Simulation summary

## WMoS4 (P-3m1)
rVV10 results
computed lowest direct bandgap: 1.540 eV
experiment: Mo0.5W0.5S2 (alloy, 2H, P63/mmc): smallest direct gap 1.94 eV (80 K, reflectance spectroscopy)

## Sn4GeS5Se5 (P3m1)
PET-OMat-S+D3(BJ) (machine-learned potential) results
lowest optical-branch frequency at the BZ center (negative for an imaginary mode): 13.18 cm-1

## orthorhombic AgInPBr (#24)
r²SCAN results
V/N: 29 Å3/atom

## SiS2-type beryllium chloride, +3.6% (001) biaxial strain, out-of-plane dimension fixed
DFT-LDA results
computed E<sub>gap</sub>: 6.2 eV

## gamma-TiCu, +2.25% (001) biaxial strain, out-of-plane dimension fixed
GGA-PBEsol results
remark: doubtful
largest Ti–ligand distance in the first coordination shell: 3.151 angstrom

## orthorhombic BaZrGa<sub>2</sub>Pb<sub>2</sub> (#38)
GGA-PBEsol results
computed E<sub>gap</sub>: 0.0 eV

## SnPb3S4 (Pm)
DFT-LDA results
E<sub>form</sub>: -0.7 eV atom⁻¹

## TaWS4, sheet, -0.75% uniaxial strain in its plane, at right angles to a shortest lattice vector
GGA-PBEsol results
in-plane transverse strain: 0.193 %

## trigonal InB<sub>3</sub>N<sub>2</sub>As<sub>2</sub> (#156)
rev-vdW-DF2 results
density of states within about 0.2 eV of the Fermi energy: 0.149 states/eV per atom

## half-Heusler MgNiBi
PET-OMat-S (machine-learned potential) results
E<sub>form</sub>: -0.2 eV atom⁻¹

## InAlO3 (R-3c)
GGA-PBE results
V/N: 10 Å3/atom

## rock-salt CdTe (Fm-3m)
GGA-PBEsol results
incompressibility: 56 GPa
experiment: bulk modulus 68.7 GPa (6-coordinate, high-pressure phase)

## cubic Pd<sub>3</sub>Fe (#221), fixed Ni<sub>3</sub>Fe cell
MACE-MPA-0 (machine-learned potential) results
incompressibility: 609 GPa
experiment: Pd3Fe (atomically ordered cubic (Cu3Au type), Pm-3m): bulk modulus 183 GPa (high-pressure powder neutron diffraction)

## 4H-silicon carbide, +0.75% equibiaxial strain in (0001)
GFN1-xTB (tight binding) results
ΔE vs. the undeformed cell: 1.926 meV atom⁻¹
mean in-plane stress (negative in compression): 3.592 GPa

## Au4PbGeP4 (Amm2), +1.5% biaxial strain in the (010) plane
GGA-PBE results
computed E<sub>gap</sub>: 0.0 eV

## Pt3Se4Te2 (P3m1), +2% biaxial strain in the (0001) plane
LDA (VWN) results
density of states within about 0.2 eV of the Fermi energy: 0.342 states/eV per atom

## anatase titania (#141), initialized in the C2/c phase
GGA-PBEsol results
V/N: 11 Å3/atom
experiment: volume 11.17 Å³/atom (diffraction)

## monoclinic GaAlO<sub>3</sub>, uniaxial strain ε = -0.8% along [100]
PBE+D3(BJ) results
computed E<sub>gap</sub>: 3.4 eV
experiment: GaAlO3 (alloy, R-3c): band gap 6.45 eV (film, XPS energy-loss onset)

## B2 ScRu (#221)
GGA-PBE results
density of states within about 0.2 eV of the Fermi energy: 0.873 states/eV per atom
mean Fermi velocity ⟨v<sub>F</sub>⟩: 5.411 10⁵ m/s

## GeSi2 (P-3m1), +2.4% uniaxial strain along [1-100]
GGA-PBEsol results
directionally averaged hole effective mass (harmonic mean): 0.160 m_e
ΔE vs. the undeformed cell: 5.431 meV atom⁻¹
applied uniaxial stress (σ > 0 for tension): 3.522 GPa

## CuAu-I ordered InGaAs<sub>2</sub>
HSEsol results
computed E<sub>gap</sub>: 0.3 eV
experiment: Ga0.5In0.5As (alloy, F-43m): band gap 0.72 eV (polycrystal, 300 K, direct, n = 5e16 to 2.5e18 cm-3, photoconductivity)

## orthorhombic CrAlF<sub>5</sub> (#71)
RPBE results
density of states within about 0.2 eV of the Fermi energy: 0.126 states/eV per atom
spin polarisation of the electronic states near the Fermi level: 100 %
maximum spin magnetic moment on a single atom: 3.757 μ_B

## orthorhombic FeVO<sub>4</sub> (ferric vanadate) (#22), fixed FeNbO<sub>4</sub> cell
GGA-PBEsol results
density of states within about 0.4 eV of the Fermi energy: 0.177 states/eV per atom
maximum spin magnetic moment on a single atom: 3.741 μ_B
experiment: unstrained FeVO4 (P-1): ordered moment 4.51 μB (for Fe, the largest of three sites, along the ellipse's major axis, at 2 K, by neutron diffraction)

## Sn2BiTaO6 (Amm2)
r²SCAN+rVV10 results
remark: doubtful
CBM effective mass: 0.96 m_e

## cubic Ni<sub>3</sub>ZnSi (#221)
GGA-PBE results
volumetric mass density: 6.077 g/cm3
mean nearest-neighbour distance: 2.269 angstrom
lattice constant a: 4.192 angstrom
avg. NN distance at the Si site (6 neighbors): 2.096 angstrom

## Ti2TaNi2PdGe3 (Amm2), +0.75% biaxial strain in the (001) plane
vdW-DF results
remark: doubtful: the average over energy may be far from the value at the Fermi level itself, and can even change the other way
density of states within about 0.2 eV of the Fermi energy: 0.604 states/eV per atom

## Fe2Pt2Ni (I4mm)
PET-OMat-S (machine-learned potential) results
C<sub>44</sub>: 96.13 GPa

## Ga5AlSb6 (P3m1)
GGA-PBEsol results
remark: doubtful: the gap is so narrow that the bands may be crossed or inverted
computed lowest direct bandgap: 0.116 eV

## AlSi2S6 (C222)
MACE-MPA-0 (machine-learned potential) results
remark: doubtful: it relaxed to a cell whose proportions differ from the given one's by over 8%; without LO-TO splitting
top zone-centre optical mode: 518 cm-1

## rhombohedral ZnAl<sub>2</sub>P<sub>2</sub>I<sub>2</sub> (#160), at 4 GPa
rVV10 results
density of states within about 0.4 eV of the Fermi energy: 0.355 states/eV per atom

## ZrI4 (P-43m)
rev-vdW-DF2 results
remark: doubtful
CBM effective mass: 1.81 m_e

## trigonal SiGe (#156), +1.6% equibiaxial strain in (0001)
GGA-PBEsol results
ΔE vs. the undeformed cell: 6.517 meV atom⁻¹
mean in-plane stress (negative in compression): 2.990 GPa